Task: estimate the DD-r2SCANH with spin-orbit coupling result for BaAg2SnS4 (I222).
Answer: calculated VBM–CBM gap 1.71 eV
Measurements on it find a band gap of 1.77 eV (powder, UV-Vis-NIR diffuse reflectance).

Task: estimate the HSE06 result for triclinic Cd8CuAg16Si7O32 (P1).
Answer: calculated VBM–CBM gap 1.03 eV

Task: estimate the HSE06 result for rhombohedral Y5Gd3O12 (R-3).
Answer: calculated VBM–CBM gap 5.46 eV

Task: estimate the HSE06 result for orthorhombic InCaI3 (Cmcm).
Answer: calculated VBM–CBM gap 3.50 eV

Q: What does G0W0 with spin-orbit coupling give for trigonal ScY2N3 (P-3m1)?
A: The calculated VBM–CBM gap is 1.07 eV.

Q: What does DD-RSH-CAM with spin-orbit coupling give for monoclinic ordered BTe0.0625Se0.9375 (Cm)?
A: The calculated VBM–CBM gap is 2.90 eV.

Task: estimate the PBE0 result for tetragonal Zr8Hf7CrO32 (I-42m).
Answer: calculated VBM–CBM gap 4.86 eV

Task: estimate the HSE06 result for monoclinic SnHf3O8 (P2).
Answer: calculated VBM–CBM gap 5.52 eV

Q: What does HSE06+D3 give for rhombohedral Al2MgSe4 (R-3m)?
A: The calculated VBM–CBM gap is 2.26 eV.

Task: estimate the HSE06 result for orthorhombic MgCs2Br4 (Pnma).
Answer: calculated VBM–CBM gap 5.47 eV

Q: What does HSE06 give for orthorhombic Zn2CaF6 (Pbcn)?
A: The calculated VBM–CBM gap is 7.00 eV.

Q: What does r2SCAN give for Y3HfO6 (P21/m)?
A: The calculated VBM–CBM gap is 0.78 eV.